DFT results

Calculations on Y2ScAlN4 (Pmm2) with r2SCAN yield a calculated VBM–CBM gap of 1.16 eV.
With MACE-MPA-0 (machine-learned potential), we obtain for Hf3GeO8 (No. 123) a cell volume per atom of 10.5 Å³ per atom.
With rev-vdW-DF2, we obtain for W3MoS8 (No. 44) a formation energy of -0.99 eV atom⁻¹.
With SevenNet-l3i5 (machine-learned potential), we obtain for BaPbZrNbO6 (F-43m) (remark: without LO-TO splitting) a highest optical phonon frequency at Γ of 726 cm^-1.
With PET-MAD-S 1.6 (machine-learned potential), we obtain for Lu6AuIn (No. 200) a formation energy of -0.27 eV atom⁻¹.
Calculations on Rb2CuBiCl6 (P4/mmm) with PET-MAD-S 1.6 (machine-learned potential) yield a C44 of 9.73 GPa.
With PBEsol, we obtain for β-Si3N4 (No. 176) a frequency of the lowest Γ-point optical mode (negative values denote imaginary frequencies) of 174.0 cm^-1 and an ε∞ (isotropic average) of 4.311. Experimentally, it has an electronic permittivity of 4.
With rev-vdW-DF2, we obtain for In3B5N8 (Pmm2) a cell volume per atom of 11.6 Å³ per atom.
Calculations on Ga2O3 (No. 167) (at the lattice parameters of Sc2O3) with PBE (remark: doubtful) yield a low-frequency dielectric constant of 45.6. In the lab, unstrained Ga2O3 (β, monoclinic, C2/m) shows a static permittivity of 10.
With LDA, we obtain for a 2D sheet of GeSc2Se2Te2 a mean density of states in a window of roughly ±0.2 eV centred on EF of 0.292 states/eV per atom.
With HSE06@PBE, we obtain for GaSBr (No. 59) (-3.6% strain along the [010] axis, no transverse cell relaxation) a calculated minimum direct band gap of 2.076 eV.
Calculations on Sr2SbNbO6 (No. 123) with SevenNet-l3i5 (machine-learned potential) yield a formation energy of -2.32 eV atom⁻¹.
Calculations on Fe (No. 225) with r2SCAN (remark: doubtful) yield a density ρ of 9.332 g/cc, an average nearest-neighbor distance of 2.413 Å, a lattice constant a of 3.413 Å and a ⟨d⟩ from the Fe site to its 12 NNs of 2.413 Å. Experimentally, it has a = 3.59 Å (γ, fcc). Experimentally, Fe (phase not stated) has a density of 7890 kg/m³, or 7.89 g/cm³ (150 K).
With PBE, we obtain for Ta2O5 (Pmmn) (+0.75% uniaxial strain along [010]) a hole effective mass mh* harmonically averaged over directions of 2.287 m_e, an energy relative to the unstrained structure of 0.522 meV/atom and a stress along the uniaxial loading direction (positive for tension) of 1.728 GPa.
Calculations on ScInB2O6 (No. 148) with PBEsol yield a lattice constant a of 4.813 Å, a cell length c of 15.31 Å, a density ρ of 4.499 g/cc, an average nearest-neighbor distance of 1.536 Å, a minimum distance from In to its nearest neighbors of 2.179 Å and a d_max from In to its first coordination shell of 2.179 Å.
Calculations on NiAs-type IrSn with CHGNet 0.3.0 (machine-learned potential) (remark: without LO-TO splitting) yield a highest optical phonon frequency at Γ of 128 cm^-1.